DFT results

compound & symmetry & case & measured & method & calculated direct gap E$_g$,dir [eV] \\
\hline
W3S4Se2 & Cm & sheet, 1 layer & - & HSE06 hybrid DFT & 2.375 \\
1T-PtS$_2$ & - & nanosheet, 4L & - & rev-vdW-DF2 & 0.963 \\
Cl$_6$Cs$_2$Hf & Fm$\bar{3}$m & (110) facet, 10.9 Å thick film & bulk Cl6Cs2Hf (Fm-3m): optical gap = 5.6 eV (powder, photoluminescence excitation maximum of the intrinsic 375 nm emission) & DFT (PBEsol) & 4.039 \\
beta-N$_4$Sn$_3$ & - & - & N4Sn3 (γ, spinel, Fd-3m): band gap = 1.55 eV & HSE06@PBE & 1.292 \\